Crystal; Space group; System; experimental value; Theory; Remark; Average volume per atom [Å³ per atom]
monoclinic CdHgSe₂Te₂Zn₂; P2, #3; -; -; r2SCAN+D3(BJ)+SOC; -; 28
trigonal OZr₂; P3̄m1, #164; -; -; DFT (LDA); -; 15
antifluorite K₂S; -; uniaxial strain ε = +2% along [111]; unstrained K2S (Fm-3m): volume 33.65 Å³/atom (diffraction); PET-OMAD-S (machine-learned potential); -; 33
tetragonal GeVZn; P4/nmm, #129; -; -; SevenNet-l3i5 (machine-learned potential); -; 15
wurtzite CSi; -; -; volume 10.34 Å³/atom (diffraction); rSCAN; -; 10
tetragonal CdHgTe₄Zn₂; P4̄2m, #111; -; -; DFT (LDA); -; 30
Sn5GeSi3C3; Cm; -1% biaxial strain in the (010) plane; -; DFT-PBEsol; -; 20
Mg2Zn3Se4Te; Imm2; at 6 GPa; -; SevenNet-0 (machine-learned potential); -; 24
wurtzite InP; -; -; InP (F-43m): volume 25.41 Å³/atom (diffraction); DFT (r2SCAN); -; 26
LaAgMgCd4; P4/mmm; -; -; DFT (LDA); -; 23
tetragonal ordered Ga₀.₅Al₀.₅N; P4/nmm, #129; (001) biaxial strain, ε = -0.8%; -; revTPSS; -; 9
tetragonal Cu₂O₂Sr; I4₁/amd, #141; uniaxial strain ε = +0.8% along [110]; -; DFT-PBEsol; -; 14
triclinic AsB₂K₆P₃; P1, #1; -; -; SevenNet-l3i5 (machine-learned potential); -; 31
cubic Cu₂ZnZr; Fm3̄m, #225; -; volume 14.75 Å³/atom (diffraction); vdW-DF-C09; -; 14
orthorhombic AlNbO₄; Cmmm, #65; (100) biaxial strain, ε = +2%; -; TM; -; 11
trigonal InS₃Si; P3̄1m, #162; (0001) biaxial strain, ε = +0.5%; -; r2SCAN+D3(BJ); -; 22
hexagonal Cu₆GaGe; P6̄m2, #187; -; -; SevenNet-0 (machine-learned potential); -; 13
monoclinic O₆Sr₂TeZn; C2/m, #12; -; -; DFT-PBEsol; -; 13
hcp Al; P6₃/mmc, #194; -; Al (Fm-3m): volume 16.41 Å³/atom (diffraction); DFT (r2SCAN); -; 16
tetragonal ordered Cs₀.₅Rb₁.₅Se; P4̄m2, #115; -; -; B3PW91; -; 46
α-F₃Fe; -; -; volume 12.98 Å³/atom (diffraction); DFT (r2SCAN); not the ground state; 12
Ta2AlC MAX phase; P63/mmc; -1% biaxial strain in the (11-20) plane; -; MS-PBEl; -; 14
tetragonal Cd₃Cl₄HgTl₄; I4̄2m, #121; (001) biaxial strain, ε = +1.2%; -; PET-OMat-S (machine-learned potential); -; 32
rhombohedral O₃Sc₂; R3̄c, #167; -; O3Sc2 (Ia-3): volume 11.80 Å³/atom (diffraction); r2SCAN+D3(BJ)-ATM; -; 12
SrGa2P2; R-3m; -; -; optB88-vdW; -; 23
alpha-SSn; Pnma, #62; -; volume 24.31 Å³/atom (diffraction); DFT (r2SCAN); -; 26
graphite (C); P6₃/mmc, #194; uniaxial strain ε = +1% along [11̄00]; unstrained C (P63/mmc): volume 8.82 Å³/atom (diffraction); rVV10; -; 9
cubic AgBC₄N₄; P4̄3m, #215; -; -; DFT (r2SCAN); -; 19
tetragonal CsF₄MgTl; I4mm, #107; -; -; PET-MAD-S 1.6 (machine-learned potential); -; 18
monoclinic Au₂LuO₆Sc; P2/m, #10; -; -; r2SCAN+SOC; -; 13
rhombohedral CaCl₂; R3̄m, #166; -; CaCl2 (Pnnm): volume 28.09 Å³/atom (diffraction); DFT (LDA); -; 25
tetragonal ordered Hg₀.₂Cd₀.₈Se; I4̄, #82; -; -; PET-OMAD-S (machine-learned potential); -; 28